First-principles data

Q: What does r2SCAN+rVV10 give for monoclinic In$_{2}$Ga$_{2}$Se$_{3}$Te (space group Cm)?
A: The theoretical minimum direct energy gap is 0.845 eV.

Task: estimate the HSE06+D3(BJ) result for trigonal W$_{2}$S$_{3}$Te (space group P3m1) ([11$\bar{2}$0] axis strained uniaxially by -2%).
Answer: theoretical minimum direct energy gap 1.515 eV

Q: What does HSE12 give for monoclinic GeTiO$_{4}$ (space group Cc) (under biaxial strain of +2% in the (100) plane)?
A: The theoretical minimum direct energy gap is 6.829 eV.

Q: What does HSE06 give for Sc2S3 (space group R-3) (at 1.5 GPa)?
A: The theoretical minimum direct energy gap is 2.790 eV.
Measurements on Sc2S3 (Fddd) at ambient pressure find a band gap of 2.78 eV.

Q: What does LDA give for rocksalt lithium fluoride (under biaxial strain of -1.6% in the (110) plane)?
A: The theoretical minimum direct energy gap is 9.421 eV.
Experimentally, unstrained LiF (Fm-3m) has a band gap of 13.6 eV (direct).

Task: estimate the HSE06+D3(BJ) result for orthorhombic InBiS$_{3}$ (space group Cmc2$_{1}$).
Answer: theoretical minimum direct energy gap 2.363 eV and direction-averaged hole mass m$_{h}$ (harmonic mean) 0.641 m_0
Experimentally, InBiS3 (Pnma) has a band gap of 1.3 eV (film, 500 nm, optical absorption).

Q: What does r2SCAN+rVV10 give for monoclinic In$_{2}$BaCl$_{2}$Br$_{2}$ (space group C2/m)?
A: The theoretical minimum direct energy gap is 2.675 eV.

Task: estimate the HSE06 result for AgK$_{2}$O$_{2}$Rb (space group I4/mmm, tetragonal).
Answer: theoretical minimum direct energy gap 2.856 eV and direction-averaged hole mass m$_{h}$ (harmonic mean) 2.188 m_0

Q: What does LDA give for rhombohedral GaAl$_{3}$N$_{4}$ (space group R3m) (external pressure of 4 GPa)?
A: The theoretical minimum direct energy gap is 3.301 eV.
When Al0.75Ga0.25N (alloy, wurtzite, P63mc) is measured, the band gap is 5.25 eV (film, 300 K, deep-UV photoluminescence).

Task: estimate the PBE0 result for W3MoSe2Te6 (space group P3m1).
Answer: theoretical minimum direct energy gap 1.282 eV

Task: estimate the DD-PBE0 result for Sc2InN3 (space group P-3m1) (-0.5% uniaxial strain along [0001]).
Answer: theoretical minimum direct energy gap 2.896 eV

Task: estimate the LDA result for trigonal PbZn$_{3}$Se$_{3}$Te (space group P3m1).
Answer: theoretical minimum direct energy gap 1.021 eV